Simulation summary

Task: estimate the hybrid DFT (HSE06) result for monoclinic ZrNbS₆ (No. 6).
Answer: calculated minimum vertical gap between the valence and conduction bands 1.30 eV

Task: estimate the hybrid DFT (HSE06) result for triclinic (HF)₄(NF₃) (No. 1).
Answer: calculated minimum vertical gap between the valence and conduction bands 9.07 eV

Task: estimate the hybrid DFT (HSE06) result for monoclinic HgGa₂Te₄ (mercury gallium telluride) (No. 7).
Answer: calculated minimum vertical gap between the valence and conduction bands 1.56 eV

Q: What does hybrid DFT (HSE06) give for monoclinic CsScTe₃ (No. 14)?
A: The calculated minimum vertical gap between the valence and conduction bands is 1.71 eV.

Q: What does hybrid DFT (HSE06) give for rhombohedral AgAsSe₂ (No. 166)?
A: The calculated minimum vertical gap between the valence and conduction bands is 1.18 eV, the density is 6.59 g/cm^3 and the formation energy with respect to competing phases is 105 meV/atom.
Experiment gives AgAsSe2 (rocksalt (B1), Fm-3m) a band gap of 0.9 eV.

Q: What does hybrid DFT (HSE06) give for hexagonal RbZnF₃ (rubidium trifluorozincate) (No. 194)?
A: The calculated minimum vertical gap between the valence and conduction bands is 7.08 eV.

Task: estimate the hybrid DFT (HSE06) result for trigonal KSnGeH (No. 156).
Answer: calculated minimum vertical gap between the valence and conduction bands 1.00 eV and density 3.79 g/cm^3

Q: What does hybrid DFT (HSE06) give for tetragonal AlCH (No. 129)?
A: The calculated minimum vertical gap between the valence and conduction bands is 1.77 eV.

Task: estimate the hybrid DFT (HSE06) result for monoclinic NaAg₂SbO₄ (No. 13).
Answer: calculated minimum vertical gap between the valence and conduction bands 2.08 eV

Task: estimate the DFT (r2SCAN) result for trigonal SrMg₂P₂ (No. 164).
Answer: calculated minimum vertical gap between the valence and conduction bands 2.62 eV

Q: What does hybrid DFT (HSE06) give for chalcopyrite silver aluminium diselenide (No. 122)?
A: The calculated minimum vertical gap between the valence and conduction bands is 2.34 eV.
Experiment gives it a band gap of 2.55 eV (chalcopyrite).

Task: estimate the hybrid DFT (HSE06) result for tetragonal SrHgCl₄ (No. 88).
Answer: calculated minimum vertical gap between the valence and conduction bands 4.16 eV

Task: estimate the hybrid DFT (HSE06) result for Tl2SnSb2Se6 (P-3).
Answer: calculated minimum vertical gap between the valence and conduction bands 1.33 eV

Task: estimate the hybrid DFT (HSE06) result for CdZnOF2 (R3m).
Answer: calculated minimum vertical gap between the valence and conduction bands 1.27 eV

Q: What does r2SCAN+U give for rhombohedral Mg₂CoMoO₆ (No. 146)?
A: The calculated minimum vertical gap between the valence and conduction bands is 2.25 eV.

Task: estimate the hybrid DFT (HSE06) result for cubic TlF (thallium monofluoride) (No. 225).
Answer: calculated minimum vertical gap between the valence and conduction bands 2.86 eV

Task: estimate the hybrid DFT (HSE06) result for CaCrO4 (I41/amd).
Answer: calculated minimum vertical gap between the valence and conduction bands 3.70 eV

Q: What does hybrid DFT (HSE06) give for PbCu2O2 (C2/c)?
A: The calculated minimum vertical gap between the valence and conduction bands is 1.70 eV.
When it is measured, the band gap is 1.7 eV (powder, optical measurement).

Q: What does hybrid DFT (HSE06) give for rhombohedral BiAuO₂ (No. 166)?
A: The calculated minimum vertical gap between the valence and conduction bands is 2.93 eV and the calculated fundamental gap including spin–orbit effects is 1.08 eV.

Q: What does hybrid DFT (HSE06) give for tetragonal Sr₃Cu₂S₂F₄ (No. 139)?
A: The calculated minimum vertical gap between the valence and conduction bands is 3.03 eV.

Task: estimate the hybrid DFT (HSE06) result for MgTiRhGa (F-43m).
Answer: calculated minimum vertical gap between the valence and conduction bands 1.84 eV

Task: estimate the hybrid DFT (HSE06) result for cubic CsSnI3 (Pm-3m).
Answer: calculated minimum vertical gap between the valence and conduction bands 0.66 eV

Q: What does hybrid DFT (HSE06) give for BaHSBr (P63mc)?
A: The calculated minimum vertical gap between the valence and conduction bands is 4.95 eV.

Task: estimate the hybrid DFT (HSE06) result for monoclinic InAlTe₃ (No. 9).
Answer: calculated minimum vertical gap between the valence and conduction bands 1.86 eV

Q: What does hybrid DFT (HSE06) give for triclinic Rb₂BiInBr₆ (No. 2)?
A: The calculated minimum vertical gap between the valence and conduction bands is 1.62 eV.

Q: What does hybrid DFT (HSE06) give for orthorhombic Cs₂NiSb₂ (No. 63)?
A: The calculated minimum vertical gap between the valence and conduction bands is 1.43 eV.

Q: What does hybrid DFT (HSE06) give for hexagonal RaHgTeS (No. 186)?
A: The calculated minimum vertical gap between the valence and conduction bands is 1.01 eV.

Task: estimate the hybrid DFT (HSE06) result for orthorhombic GeIBr (No. 59).
Answer: calculated minimum vertical gap between the valence and conduction bands 2.11 eV

Task: estimate the hybrid DFT (HSE06) result for Hg2GeSe4 (Pc).
Answer: calculated minimum vertical gap between the valence and conduction bands 1.24 eV
Measurements on Hg2GeSe4 (low-temperature tetragonal, I-4) find a band gap of 1.17 eV.

Q: What does hybrid DFT (HSE06) give for rhombohedral LiNbF₆ (lithium hexafluoroniobate) (No. 148)?
A: The calculated minimum vertical gap between the valence and conduction bands is 7.67 eV.

Q: What does hybrid DFT (HSE06) give for tetragonal Cs₃AgGe₄ (No. 115)?
A: The calculated minimum vertical gap between the valence and conduction bands is 1.37 eV.

Q: What does hybrid DFT (HSE06) give for monoclinic LaSe₂ (lanthanum diselenide) (No. 14)?
A: The calculated minimum vertical gap between the valence and conduction bands is 1.24 eV.